Calculated properties

HISS run on RuMoCN (Amm2) finished: calculated band gap = 0.00 eV
HSE06 run on Be3Zn3S5Se (P3m1), +1% biaxial strain in the (0001) plane finished: calculated smallest direct gap = 3.422 eV
rSCAN run on VCu3 (Pm-3m), on the lattice of VIr3 finished: magnetic moment = 0.88 μB/atom
HSE06 run on antiperovskite Mg3NSb, +1.6% biaxial strain in the (001) plane finished: calculated smallest direct gap = 1.403 eV [experiment: Mg3NSb (Pm-3m): smallest direct gap = 1.3 eV (film, 295 K, optical absorption onset)]